First-principles data

C2H7N3O2 in #2, under 2 GPa
functional: PET-OMAD-S+D3(BJ) (machine-learned potential)
volume: 7 Å3/atom
experiment: C2H7N3O2 (P-1) at ambient pressure: volume 7.98 Å³/atom (293 K, diffraction)

CoPd2IrGe8 in #5, under 6 GPa
functional: DFT (LDA)
volume: 15 Å3/atom

NbMoCo in #156
functional: RPA@PBEsol
remark: doubtful: it includes the strain energy of another functional's geometry
heat of formation: 0.3 eV atom⁻¹

IrNi5 in #12, -1.6% uniaxial strain parallel to [001]
functional: PET-OMat-S (machine-learned potential)
volume: 11 Å3/atom

HMnOI in #26
functional: DFT-PBEsol
conduction-band effective mass: 0.34 m₀

LiH3NCl in P21
functional: rev-vdW-DF2
heat of formation: -0.9 eV atom⁻¹
experiment: LiH3NCl (phase not stated): formation enthalpy -121.1 kcal/mol (single crystal)

tetragonal Zn3P2, -2% (001) biaxial strain
functional: hybrid DFT (HSE06)
volume: 18 Å3/atom
experiment: unstrained Zn3P2 (P42/nmc): volume 18.59 Å³/atom (diffraction)

MnZn6Ga6 in #12
functional: TPSS
remark: doubtful: it includes the strain energy of another functional's geometry
heat of formation: 0.0 eV atom⁻¹

ZrWGe in #129
functional: DFT (r2SCAN)
crystal density: 10.84 g/cm3
average distance from each atom to its closest neighbor: 2.729 Å
cell parameter a: 3.814 Å
length of lattice vector c: 7.321 Å
⟨dNN⟩ (W site, 8-fold coordination): 2.706 Å

Sc4Co3 in #166
functional: hybrid DFT (HSE06)
average DOS within approximately ±0.2 eV of the Fermi level: 0.509 states/eV per atom
polycrystalline shear modulus in the Voigt-Reuss-Hill approximation: 42.61 GPa
VRH Young's modulus: 112.3 GPa
elastic stiffness constant C11: 160.8 GPa
elastic stiffness constant C12: 73.43 GPa
elastic stiffness constant C13: 81.91 GPa

Pb2In2O5 in #71
functional: DD-r²SCANH
calculated minimum direct band gap: 2.525 eV

Ba2Mo2PO5 in P4/mmm
functional: MACE-MPA-0 (machine-learned potential)
volume: 16 Å3/atom

C2N2O6S2 in #15, under 6 GPa
functional: PET-OMat-S+D3(BJ) (machine-learned potential)
remark: without LO-TO splitting
top zone-centre optical mode: 1719 cm^-1

Mg2Nb3O8 in #12
functional: DFT-PBEsol
remark: doubtful: a missing or small moment may come from starting with too little spin, or none
heat of formation: -2.6 eV atom⁻¹

Li2CuPS4 in #7, at the lattice parameters of Li2CuSbS4
functional: DFT (r2SCAN)
remark: doubtful
conduction-band effective mass: 1.06 m₀

Ta2MoWN2 in P21/m
functional: SevenNet-0 (machine-learned potential)
heat of formation: -0.8 eV atom⁻¹

BaAgNaSe2 in #67
functional: r²SCAN+D3(BJ)
remark: doubtful
directionally averaged hole effective mass (harmonic mean): 0.711 m₀

RuNiCu3Al5 in #99
functional: DFT-PBEsol
heat of formation: -0.4 eV atom⁻¹

SnBiS in C2/m, at 3 GPa
functional: r²SCAN+rVV10
calculated band gap: 0.0 eV

Sr4Zr3O10 in #139, -1% uniaxial strain parallel to [110]
functional: DFT (r2SCAN)
mean transverse strain ε_trans: 0.286 %

Heusler Mn2VAl
functional: PBEsol+DMFT
calculated band gap: 0.0 eV

Sc2HfZr2Co2 in #1
functional: DFT-PBEsol
volume: 19 Å3/atom

Sc2Ti2WAl3 in #119
functional: hybrid DFT (HSE06)
average DOS within approximately ±0.2 eV of the Fermi level: 0.409 states/eV per atom

HfTiNi in #62
functional: OFR2
volume: 16 Å3/atom